DFT results

formula  space group  experimental value  theory  volume [Å³ per atom]
hexagonal lead telluride  P6_3/mmc, #194  PbTe (Fm-3m): volume 33.90 Å³/atom (diffraction)  WC  41.3